[a search for surface states (r2SCAN+rVV10)] chalcopyrite MgSiAs2, face: (1 0 2): calculated total in-gap energy width of surface states = 0.56 eV, calculated extent of occupied surface states into the band gap = 0.09 eV, calculated band gap narrowing due to unoccupied surface states = 0.47 eV
[r²SCAN] Ni6SiB2 (Immm), interstitial fluorine (F_{i}): F–host binding energy for a single guest atom = -0.93 eV, lattice volume expansion due to a single fluorine interstitial = 12.1 Å3, change in total magnetic moment of the cell on adding one F atom = 0.00 μB
[r²SCAN] Ir3Ru (I4/mmm), (213)-oriented surface: surface energy σ = 3.0 J/m^2
[r²SCAN] RhCo8Ge8Te7 (P1): incompressibility = 109 GPa
[the study of doping limits (r2SCAN, against HSE06's band edges)] Ag5GeO4 (P21/c): depth of the n-type pinning level below the bottom of the conduction band = 0.02 eV
[r²SCAN] ZnIr2Si (P4/mmm): enthalpy of formation = -0.5 eV/atom
[r2SCAN+rVV10] MoW7Na4K4O24 (P4mm) (remark: the magnetic order is undecided): maximum local magnetic moment = 0.72 μB, saturation magnetic polarisation J_s = 0.04 T, Fermi-level spin polarization magnitude = 1 %, energy gain of the FM state over the most stable alternative spin configuration = -4 meV per magnetic atom
[r²SCAN] Rb2GeTeO6 (R3): single-particle level of the hole polaron measured from the VBM = 2.90 eV, self-trapping energy E_ST of a hole = 1.174 eV
[r²SCAN] Ir2Al3 (I4/mmm): average volume per atom = 14 Å^3/atom
[r²SCAN] TiFe14Ga (Cmmm), neutral Fe vacancy, Fe-rich: formation enthalpy = 1.5 eV
[r²SCAN] ZnTaO3 (P-1): shear modulus of elasticity = 48 GPa, E = 132 GPa
[r²SCAN] Ni2YSi (Pnma), (211)-oriented surface, no spin: surface energy σ = 1.6 J/m^2
[HSE] HfSr2S4 (Pbam): calculated E_g^dir = 2.44 eV, calculated SOC-corrected band gap = 2.43 eV, ρ = 4.58 g/cm³, energy above the lowest-energy combination of other phases = 13 meV/atom
[r²SCAN] Pd8Np (I4/mmm), (301)-oriented surface (remark: on (301), with the saddle 0.62 eV below the gas): dissociative adsorption barrier of gas-phase H2S (r2SCAN) = 0.00 eV
[HSE] Ga4CaO7 (C2/c): calculated E_g^dir = 4.45 eV, calculated SOC-corrected band gap = 4.45 eV, ρ = 4.38 g/cm³, energy above the lowest-energy combination of other phases = -21 meV/atom
[r2SCAN+rVV10] B2 CuSc (Pm-3m): incompressibility = 99 GPa
[r²SCAN] pyroxene ZnCaGe2O6: shear modulus of elasticity = 50 GPa, E = 130 GPa
[r²SCAN] BaP3 (C2/m): incompressibility = 46 GPa
[GGA-PBEsol] InCu2Ce (Fm-3m), compare: mixture: volume V from the PBE functional revised for solids (PBEsol) = 18.26 Å^3/atom, E_form at the PBEsol level = -0.222 eV/atom, largest magnetic moment on any atom in GGA-PBEsol = 0.27 μB; vs expt.: volume = 19.57 Å³/atom (diffraction)
[r²SCAN] MgTa2N3 (P63/mcm): ρ = 11.60 g/cm³, energy above the lowest-energy combination of other phases = -64 meV/atom, cohesive energy per atom = 6.74 eV/atom, N(E_F) = 0.00 per eV per atom
[r²SCAN] Pt3Fe5 (Cmmm): net spin moment = 2.1 μ_B/atom
[r²SCAN] Al2Zn (P-3m1): average volume per atom = 16 Å^3/atom
[r2SCAN+U+rVV10] Magnéli phase V5O9: incompressibility = 201 GPa
[r2SCAN+rVV10] half-Heusler NiTiSb: average volume per atom = 17 Å^3/atom; vs expt.: volume = 16.92 Å³/atom (diffraction)
[r²SCAN] quadruple perovskite Mn4Cu3CaO12 (Im-3), neutral oxygen vacancy (V_{O}): change in total supercell magnetisation on introducing a vacancy = 2 μB
[the study of a defect (r2SCAN, against HSE06's band edges)] Ag2Ga2SeS3 (C2), As on S's site: E_form (mid-gap Fermi level, growth conditions favoring the defect) = 0.92 eV, defect formation energy E_f (most stable site, E_F at mid-gap, growth conditions favoring the defect) = 0.92 eV
[HSE] NaMg6GaO8 (P4/mmm): calculated energy band gap = 4.5 eV
[r²SCAN] double perovskite MoCaSr2O6: net spin moment = 0.0 μ_B/atom
[HSE] Cd2OS (I-42d): net spin moment = 0.0 μ_B/atom
[r2SCAN, against HSE06's band edges] calcite-type InBO3, substitutional beryllium on the boron site (Be_{B}): depth of the defect's deepest level from the nearer band edge = 1.53 eV, acceptor transition level of the dopant relative to the valence-band maximum = 1.53 eV
[GW (G0W0 from r2SCAN)] Ga32O47S (C2), start: r²SCAN: calculated energy band gap = 4.1 eV
[r²SCAN] Hf3MnN (Cmcm), (130) surface: surface energy σ = 1.9 J/m^2